Computed values

| Formula | Space group | Theory | Volume [Å3/atom] | experimental value |
|---|---|---|---|---|
| MgZn5O6 | P-4m2 | PBE | 15.1 | - |
| CoAsS | P213 | PET-OMat-S+D3(BJ) (machine-learned potential) | 14.0 | CoAsS (Pca21): volume = 14.51 Å³/atom (diffraction) |
| Li2CO3 | C2/m | PBE | 9.4 | Li2CO3 (C2/c): volume = 9.73 Å³/atom (diffraction) |
| HfTiO4 | P21212 | r2SCAN | 11.2 | - |
| Li5In4 | P-3m1 | PET-OMat-S (machine-learned potential) | 19.6 | - |
| Ag4Br3Cl | Pm-3m | PBE | 24.2 | - |
| WSSe | R3m | PBE+D3(BJ) | 18.6 | - |
| Ba2SrPbSn4O12 | I4/mmm | r2SCAN | 13.8 | - |